Crystal	Symmetry	Theory	Remark	Maximum zone-center phonon frequency (no LO-TO splitting) [cm⁻¹]	observed
orthorhombic Ca<sub>2</sub>BN<sub>2</sub>Cl	Pnma, orthorhombic	r²SCAN	without LO-TO splitting	1794	-
mitscherlichite (K<sub>2</sub>CuCl<sub>4</sub>·2H<sub>2</sub>O)	-	r²SCAN	has imaginary modes; without LO-TO splitting	3415	-
tetragonal rutile tin dioxide	-	r²SCAN	without LO-TO splitting	764	highest zone-centre phonon 781 cm⁻¹ (Raman)
orthorhombic NbMoO<sub>4</sub>	Cmmm, orthorhombic	PBEsol+U	has imaginary modes; without LO-TO splitting	764	-
trigonal AlSiP	P3m1, trigonal	r²SCAN	without LO-TO splitting	499	-
monoclinic Ba<sub>2</sub>SrCaO<sub>4</sub>	P2/m, monoclinic	r²SCAN	without LO-TO splitting	437	-
orthorhombic Lu<sub>7</sub>YO<sub>12</sub>	I2<sub>1</sub>2<sub>1</sub>2<sub>1</sub>, orthorhombic	r²SCAN	without LO-TO splitting	613	-
tetragonal SrCa<sub>2</sub>AsN	P4/mmm, tetragonal	r²SCAN	without LO-TO splitting	347	-
cubic MoF<sub>3</sub> (molybdenum trifluoride)	Pm-3m, cubic	r2SCAN+U	without LO-TO splitting	509	-
trigonal PdTiTeO<sub>6</sub>	P-31c, trigonal	r²SCAN	without LO-TO splitting	678	-
Cs2LiVS4	Fddd	r2SCAN+rVV10	without LO-TO splitting	521	-
orthorhombic Cd<sub>3</sub>SeS<sub>2</sub>	Fdd2, orthorhombic	r2SCAN+rVV10	without LO-TO splitting	294	-